alpha-quartz silicon dioxide (+1% biaxial strain in the (0001) plane) was studied in WC, where its volume equals 13.2 Å³ per atom. Measurements on unstrained SiO2 (P3221) find a volume of 12.56 Å³/atom (298 K, diffraction).